{"formula": "InAlS3", "sg": "R32", "xc": "PBE", "calculated widest gap near the Fermi level [eV]": 1.644, "calculated gap between filled and empty levels [eV]": 1.644}
{"formula": "HgZnSeTe", "sg": "R3m", "case": "neutral Hg_Se, relative to the pure elements, supercell of 28 atoms", "xc": "WC", "remark": "doubtful: it includes the strain energy of another functional's geometry", "formation energy [eV]": 3.47}
{"formula": "Ge3Si3N8", "sg": "R3", "case": "neutral N vacancy (next to 3 Ge), 28-atom cell, from the pure elements", "xc": "SevenNet-0 (machine-learned potential)", "formation energy [eV]": 1.48}
{"formula": "BaCu2Se2", "sg": "I4/mmm", "xc": "r2SCAN", "calculated widest gap near the Fermi level [eV]": 0.706, "calculated gap between filled and empty levels [eV]": 0.706, "measured": "BaCu2Se2 (Pnma): optical gap = 1.8 eV (roughly, at room temperature, by optical transmission and diffuse reflectance, on a polycrystal)"}
{"formula": "FeB-type TiSi", "xc": "LDA", "remark": "doubtful: the average over energy may be far from the value at the Fermi level itself, and can even change the other way", "density of states within about 0.4 eV of the Fermi level [states/eV per atom]": 0.430}
{"formula": "CdI2-type PtSe2", "case": "isolated sheet, 3L", "xc": "PBE+D3(BJ)", "cleavage energy [J/m2]": 0.73}
{"formula": "LiBiSeTe", "sg": "Pmn2_1", "case": "(100)-oriented surface, t_film = 6.7 Å", "xc": "r2SCAN", "ionization energy [eV]": 5.04}
{"formula": "Sc2BiO4Br", "case": "thin (101)-oriented layer, around 7 Å in thickness, indices relative to the ordered structure's axes", "xc": "r2SCAN", "calculated band gap [eV]": 3.24}
{"formula": "rock-salt HfC", "sg": "Fm-3m", "case": "neutral v_Hf, 32-atom simulation cell, Hf-rich chemical potentials", "xc": "SCAN", "remark": "doubtful: it includes the strain energy of another functional's geometry", "formation energy [eV]": 9.41}
{"formula": "HfNCl", "case": "sheet", "xc": "PBE", "lattice constant a [Å]": 3.588, "height between the outermost atoms [Å]": 6.228}
{"formula": "CaBe2CS", "sg": "P3m1", "case": "(11-20)-oriented surface, t_film = 6.9 Å", "xc": "HSE06@PBE", "electron affinity [eV]": 1.31}
{"formula": "Au2CuIn", "sg": "P4/mmm", "case": "neutral v_In, (001) biaxial strain ε = +1%, 32-atom cell, relative to the pure elements", "xc": "PBE", "formation energy [eV]": 0.64}
{"formula": "fcc Ru", "case": "(311)-oriented surface, t_film = 11.5 Å", "xc": "PET-MAD-S 1.6 (machine-learned potential)", "surface energy [J/m2]": 3.00}
{"formula": "In4GaAlAs6", "sg": "P3m1", "case": "Sn_In (site 3 of 4), 1 out of 12", "xc": "PBE", "remark": "doubtful: it includes the strain energy of another functional's geometry", "substitution energy [eV]": 0.62}
{"formula": "Bi2Sb2SeTe5", "sg": "C2/m", "case": "sheet, 3 layers", "xc": "rev-vdW-DF2", "ionization energy [eV]": 5.10}
{"formula": "NaI", "sg": "Fm-3m", "case": "neutral F_i, 32-atom simulation cell, Na-rich chemical potentials", "xc": "LDA", "remark": "doubtful: it includes the strain energy of another functional's geometry", "formation energy [eV]": -1.86}
{"formula": "KMgBi", "sg": "P4/nmm", "case": "(100)-oriented surface, t_film = 9.7 Å", "xc": "HSE06@PBE", "ionization energy [eV]": 3.70}
{"formula": "B3SbAs2", "sg": "Imm2", "case": "(010)-oriented surface, t_film = 5.2 Å", "xc": "SCAN", "work function [eV]": 5.22}
{"formula": "SiGe", "sg": "P1", "xc": "r2SCAN", "volume [Å³/atom]": 19.4}
{"formula": "HfTiS4", "sg": "Pc", "xc": "r2SCAN", "shortest distance between two atoms [Å]": 2.351}
{"formula": "Zr2Ni", "sg": "I4/mcm", "case": "(101)-oriented surface, t_film = 6.0 Å", "xc": "MACE-MPA-0 (machine-learned potential)", "surface energy [J/m2]": 1.71}
{"formula": "K4I2BrCl", "sg": "I4/mmm", "xc": "PET-OMat-S (machine-learned potential)", "formation energy [eV/atom]": -1.69}
{"formula": "In2GaAlSb4", "sg": "P3m1", "case": "Pb_In (site 1 of 2), -2.4% biaxial strain in the (0001) plane (indexed on the ordered cell), 1 in 8", "xc": "AM05", "remark": "doubtful: it includes the strain energy of another functional's geometry", "substitution energy [eV]": 0.97}
{"formula": "Zn6SeTe5", "sg": "P3m1", "case": "neutral v_Te (site 1 of 5), relative to the pure elements, supercell of 36 atoms", "xc": "PBEsol", "formation energy [eV]": 3.11}
{"formula": "Pd2AuSn2", "sg": "P3m1", "case": "(11-20)-oriented surface, t_film = 6.7 Å", "xc": "PET-OMat-S (machine-learned potential)", "surface energy [J/m2]": 0.69}
{"formula": "SnGeS2Se2", "sg": "C2/m", "case": "isolated sheet, 2L", "xc": "PBEsol+D3(BJ)", "ionization energy [eV]": 5.66}
{"formula": "Si", "sg": "Ia-3", "case": "(001) surface, 10.0 Å film, hydrogen-capped", "xc": "LDA", "electron affinity [eV]": 3.83}
{"formula": "WZrS2Te2", "sg": "P-6m2", "case": "Se_Te, 1 out of 8", "xc": "rVV10", "density of states within about 0.4 eV of the Fermi level [states/eV per atom]": 0.517}
{"formula": "AlInN2", "sg": "Pmc2_1", "xc": "r2SCAN", "calculated band gap [eV]": 1.80, "measured": "Al0.5In0.5N (alloy, wurtzite, P63mc): optical gap = 2.56 eV (film, sputtered on sapphire, degenerate n-type 10^20-10^21 cm-3, Burstein-Moss shifted)"}
{"formula": "beta-SrSi2", "case": "(100)-oriented surface, t_film = 6.6 Å", "xc": "PBEsol", "calculated band gap [eV]": 0.00, "measured": "bulk SrSi2 (P4332): band gap = 0.04 eV (polycrystal, electrical transport)"}
{"formula": "TiSiO4", "sg": "Cmmm", "case": "(010)-oriented surface, t_film = 9.4 Å", "xc": "PBEsol", "electron affinity [eV]": 6.80}
{"formula": "Ta2WCN2", "sg": "Amm2", "xc": "PET-MAD-S 1.6 (machine-learned potential)", "shear modulus (Hill average) [GPa]": 206.3, "Young's modulus (Hill average) [GPa]": 498.7}